Simulation summary

CsAgCl₂ [I4/mcm, No. 140] was studied in r2SCAN+rVV10, where its volume per atom equals 32.0 A^3/atom. Experiment gives CsAgCl2 (Cmcm) a volume of 29.84 Å³/atom (diffraction).
Y₂MnS₄ [Cmc2₁, No. 36] was studied in r2SCAN+rVV10, where its formation energy equals -2.02 eV atom⁻¹.
Within PBE, CuBC₄N₄ [P4̄3m, No. 215] is found to have a volume per atom of 16.0 A^3/atom.
KAgF6 [R-3m] was studied in r²SCAN, where its formation energy equals -1.50 eV atom⁻¹.